{"compound": "In2HfCl2Br4", "space_group": "C2/m", "method": "DD-r2SCANH", "calculated minimum direct energy gap [eV]": 4.416}
{"compound": "SrPtAuZn", "space_group": "R3m", "system": "on the lattice of SrPtCuZn", "method": "r²SCAN", "mean nearest-neighbour distance [angstrom]": 2.731, "mean distance d_avg of the 7 nearest atoms from the Au site [angstrom]": 2.794}
{"compound": "CaO2", "space_group": "Cmcm", "system": "+1.5% biaxial strain in the (001) plane", "method": "PBEsol", "calculated band-gap energy [eV]": 2.28}
{"compound": "GaS", "space_group": "Pnnm", "method": "r2SCAN+D4", "low-frequency dielectric constant": 10.1, "expt.": "GaS (P63/mmc): static permittivity = 8.63 (average over crystal directions)"}
{"compound": "Zr2CuZn", "space_group": "P4/mmm", "method": "r²SCAN", "density ρ [g/cm³]": 7.266, "mean nearest-neighbour distance [angstrom]": 2.839, "unit cell dimension a [angstrom]": 3.250, "lattice constant c [angstrom]": 6.736, "mean distance d_avg of the 12 nearest atoms from the Cu site [angstrom]": 2.969}
{"compound": "Na2TeO4", "space_group": "I4/mmm", "method": "PBEsol", "remark": "doubtful: two programs disagree under PBEsol", "enthalpy of formation [eV per atom]": -1.30, "expt.": "Na2TeO4 (phase not stated): formation enthalpy = -313 kcal/mol (298 K)"}
{"compound": "zincblende GaN", "system": "at 4 GPa", "method": "HSEsol", "atomic volume [Å³/atom]": 10.9, "expt.": "GaN (P63mc) at ambient pressure: volume = 11.52 Å³/atom (diffraction)"}
{"compound": "SrCaZnBi2", "space_group": "Cmc2_1", "method": "PET-OMat-S (machine-learned potential)", "Debye temperature from elastic wave velocities [K]": 182.8}
{"compound": "Lu4S4TeSe", "space_group": "C2/m", "method": "r²SCAN", "orientationally averaged electronic relative permittivity εr,∞": 6.186, "mean long-wavelength refractive index": 2.487}
{"compound": "BaSO4", "space_group": "Cmcm", "method": "PBEsol", "Hill-averaged shear modulus GH [GPa]": 17.21, "VRH-averaged elastic modulus E [GPa]": 46.13, "Poisson's ratio (Hill)": 0.341, "longitudinal wave speed cL in a polycrystal [km s⁻¹]": 4.291, "polycrystalline transverse sound velocity [km s⁻¹]": 2.110, "expt.": "BaSO4 (barite, Pnma): shear modulus = 23.8 GPa (isotropic polycrystalline average), Young's modulus = 57.8 GPa (polycrystal, natural massive barite), Poisson's ratio = 0.31 (isotropic polycrystal average), longitudinal speed of sound = 4.49 km/s, transverse speed of sound = 2.3 km/s (isotropic polycrystalline average)"}
{"compound": "MgZr3C", "space_group": "Pm-3m", "method": "PBEsol", "K0 [GPa]": 127}
{"compound": "NaLi2Se3S6", "space_group": "Imm2", "method": "r2SCAN+D3(BJ)-ATM", "average DOS within approximately ±0.4 eV of the Fermi level [states/eV per atom]": 0.194}
{"compound": "ZrNiSi4", "space_group": "R-3m", "method": "r²SCAN", "enthalpy of formation [eV per atom]": -0.41}
{"compound": "Ga3Al2BAs6", "space_group": "P3m1", "method": "HISS", "atomic volume [Å³/atom]": 21.0}
{"compound": "Pb2SnBr6", "space_group": "R-3m", "system": "at 4 GPa", "method": "LDA", "minimum optical phonon frequency ω_min at the Γ point (imaginary modes negative) [cm-1]": 28.42}
{"compound": "Hg2ZnSeTe2", "space_group": "Imm2", "system": "at 3 GPa", "method": "rev-vdW-DF2", "remark": "doubtful: the pseudopotential, basis or grid may have caused an error", "minimum optical phonon frequency ω_min at the Γ point (imaginary modes negative) [cm-1]": -80.13}
{"compound": "Ta2Si3C4Ge", "space_group": "I-4m2", "method": "PBEsol", "remark": "without LO-TO splitting", "maximum zone-center phonon frequency (no LO-TO splitting) [cm-1]": 764}
{"compound": "Sb2Se5", "space_group": "Fdd2", "method": "evGW0@r2SCAN", "calculated minimum direct energy gap [eV]": 2.449}
{"compound": "Cd5S3Te2", "space_group": "Imm2", "method": "PBEsol", "Debye temperature from elastic wave velocities [K]": 190.1}
{"compound": "MgO", "space_group": "Fm-3m", "method": "GW (G0W0@HSE06)", "calculated band-gap energy [eV]": 8.19, "expt.": "band gap = 7.67 eV (ground-state structure, not zinc-blende; at Γ)"}
{"compound": "MgSc2Zr", "space_group": "P4mm", "method": "PET-MAD-S 1.6 (machine-learned potential)", "Hill-averaged shear modulus GH [GPa]": 24.48, "VRH-averaged elastic modulus E [GPa]": 63.80, "elastic tensor component C11 [GPa]": 89.84, "elastic tensor component C12 [GPa]": 23.15, "elastic tensor component C13 [GPa]": 47.77, "elastic tensor component C33 [GPa]": 69.77}
{"compound": "α-Ti", "space_group": "P63/mmc", "system": "-2.4% biaxial strain in the (10-10) plane", "method": "vdW-DF", "minimum optical phonon frequency ω_min at the Γ point (imaginary modes negative) [cm-1]": 135.5}
{"compound": "Rb2RuO2Cl4", "space_group": "I4/mmm", "method": "HSE06", "calculated band-gap energy [eV]": 3.14}
{"compound": "LiNbO3-type MgTiO3", "space_group": "R3c", "method": "PBEsol", "enthalpy of formation [eV per atom]": -3.06, "expt.": "MgTiO3 (R-3): formation enthalpy = -1571.8 kJ/mol (298 K)"}
{"compound": "CdSb2PbO6", "space_group": "R3", "method": "SevenNet-l3i5 (machine-learned potential)", "atomic volume [Å³/atom]": 16.8}
{"compound": "In3Al4As7", "space_group": "R3m", "method": "HSE12s+SOC", "calculated band-gap energy [eV]": 1.40}
{"compound": "Cd2Mg5O7", "space_group": "R3m", "method": "r²SCAN", "Debye temperature from elastic wave velocities [K]": 420.3}
{"compound": "La3As2S", "space_group": "P-3m1", "method": "HSE06", "minimum optical phonon frequency ω_min at the Γ point (imaginary modes negative) [cm-1]": 77.62}
{"compound": "3R-MoTe2", "space_group": "R3m", "system": "+1.5% biaxial strain in the (0001) plane", "method": "HSE06", "calculated minimum direct energy gap [eV]": 1.334, "expt.": "unstrained MoTe2 (P63/mmc): smallest direct gap = 1.06 eV (spectroscopic ellipsometry)"}
{"compound": "FeCuN", "space_group": "P4/nmm", "system": "at 4 GPa", "method": "HSE06", "net magnetization [μB/atom]": 1.42}
{"compound": "Ba4Ge3O10", "space_group": "I4/mmm", "method": "SOGGA", "remark": "doubtful", "hole effective mass mh* harmonically averaged over directions [mₑ]": 1.339}
{"compound": "EuSb2O4I", "space_group": "P4/mmm", "method": "r²SCAN", "atomic volume [Å³/atom]": 17.9}